formula  symmetry  system  method  result  experimental value
GaAsO4  P21/c  -  DFT-PBEsol  energy of formation -1.58 eV/atom  GaAsO4 (P3121): formation enthalpy -240.6 kcal/mol (298 K)
3R-MoSe2  R3m  -  HSE06+D3(BJ)  computed band gap 1.14 eV  MoSe2 (3-layer polytype, R3m): optical gap 1.51 eV (nanostructure, 2 layers, photoluminescence)
FeCu3  I4/mmm  at the lattice parameters of FeIr3  DFT-PBEsol  net moment 0.76 μB/atom  -
TiV3C3  R3m  biaxially strained by -1.5% in the (0001) plane  DFT-r2SCAN  lattice constant a 2.926 Å; lattice constant c 28.43 Å; density 5.595 g/cm³; mean distance to the nearest neighbour 2.034 Å; shortest distance from V to its first shell of neighbours 1.972 Å; longest distance from V to its first shell of neighbours 2.105 Å  -